PET-MAD-S 1.6 (machine-learned potential) gives Cs2NaCdF6 [Fm-3m] (+2.4% biaxial strain in the (001) plane) (remark: without LO-TO splitting) a highest Γ-point phonon frequency of 434 cm⁻¹.

As measured, BN (hexagonal (h-BN), P63/mmc) has a smallest direct gap of 6.4 eV (film, 300 K, photocurrent spectroscopy). DFT-HSE06 predicts that wurtzite boron nitride (+1.2% uniaxial strain along [11-20]) has a calculated Eg (direct) of 9.819 eV.

vdW-DF2 predicts that AcAg2BS4 [I222] has an atomic volume of 22.1 Å^3/atom.

DFT-HSE06 gives V4ZnSnC2 [P-6m2] an electronic DOS in a window of about ±0.2 eV centered on the Fermi energy of 0.451 states/eV per atom.

DFT-PBEsol predicts that MoAgCu2 [Pmm2] (remark: without LO-TO splitting) has a highest Γ-point phonon frequency of 241 cm⁻¹.

r2SCAN+rVV10 gives Na2PbGeCl6 [R3] a calculated Eg (direct) of 3.677 eV.

DFT-r2SCAN gives Ta2SbAsO10 [P-4] (remark: doubtful: two programs disagree under PBEsol) a birefringence n∥ − n⊥ relative to the optic axis of 0.032.

DFT-r2SCAN predicts that Rb2NaAgTiSe4 [C222] has a lowest zone-center optical phonon frequency (negative if imaginary) of 13.40 cm⁻¹, a relative permittivity εr (electronic contribution, averaged over directions) of 4.150 and a zero-frequency electronic refractive index (directional average) of 2.037.

r2SCAN+D3(BJ) gives SnPt3S8 [C2/m] a unit-cell edge length a of 22.37 Å, a b-axis length of 3.575 Å, a c-axis length of 6.183 Å, a ρ of 6.706 g cm⁻³, an avg. NN distance rNN of 2.404 Å and a lattice parameter β (conventional cell) of 105.9 °.

DFT-r2SCAN predicts that AgBO2 (silver metaborate) [C2/m] has a static k value of 6.8.

DFT-r2SCAN gives PtAl6Si2 [P-62m] a ρ of 4.743 g cm⁻³, an avg. NN distance rNN of 2.536 Å, a unit-cell edge length a of 6.634 Å, a c-axis length of 3.795 Å and a ⟨d⟩ from the Pt site to its 9 NNs of 2.570 Å.

DFT-HSE06 gives Zn3Cd3SeTe5 [P3m1] a calculated Eg of 1.16 eV.

MS-B86bl gives Hf2InN [P63/mmc] (+2% biaxial strain in the (11-20) plane) an atomic volume of 17.1 Å^3/atom.

DFT-HSE06 predicts that Sr4PbSe5 [I4/m] has a calculated Eg (direct) of 2.752 eV.

rev-vdW-DF2 gives YOsGe3 [I4mm] an E_form of -0.32 eV/atom.

DFT-PBEsol gives AuPd [I41/amd] a lowest zone-center optical phonon frequency (negative if imaginary) of 115.0 cm⁻¹.

PET-MAD-S 1.6 (machine-learned potential) gives BaMgOPo [P63mc] (+2% biaxial strain in the (0001) plane) an atomic volume of 28.8 Å^3/atom.

DFT-r2SCAN gives La2YMg [Pmmm] an electronic DOS in a window of about ±0.2 eV centered on the Fermi energy of 1.182 states/eV per atom, an avg. Fermi velocity vF of 2.545 10⁵ m/s, a direction-averaged Drude plasma frequency of 3.126 eV and a directionally averaged resistivity–mean free path product of 17.83 10⁻¹⁶ Ω m².

SevenNet-0 (machine-learned potential) gives ZrSi3C4 [P-4m2] an E_form of -0.16 eV/atom.

rigid-ion Morse (force field) gives Ca4SiGeO8 [F222] an isotropic shear modulus μ (Hill approximation) of 39.85 GPa, a polycrystalline Young's modulus (Hill) of 105.0 GPa, a maximum zone-centre vibrational frequency of the computational cell of 921.0 cm⁻¹, a ν (Hill average) of 0.317, an isotropic aggregate VP of 6.691 km/s and a polycrystalline transverse sound velocity of 3.462 km/s.

r2SCAN+D3(BJ) gives MoSSe [Cm] a unit-cell edge length a of 12.81 Å, a b-axis length of 3.237 Å, a c-axis length of 5.592 Å, a ρ of 5.973 g cm⁻³, an avg. NN distance rNN of 2.438 Å and a mean bond length at the Mo site for 6-fold coordination of 2.463 Å.

MACE-MPA-0 (machine-learned potential) predicts that GaBr2I [P63/mmc] (remark: doubtful: it relaxed to a cell whose proportions differ from the given one's by over 8%) has an elastic stiffness c11 of 14.79 GPa, an elastic stiffness c12 of 10.22 GPa, an elastic stiffness c13 of 13.58 GPa, an elastic stiffness c33 of 29.28 GPa and an elastic stiffness c44 of -0.13 GPa.

DFT-HSE06 predicts that SrMg2Si2O7 [Imm2] has a calculated Eg (direct) of 6.184 eV.

LDA+U predicts that Hf2SnNbO8 [Cmm2] has an electronic DOS in a window of about ±0.4 eV centered on the Fermi energy of 0.257 states/eV per atom.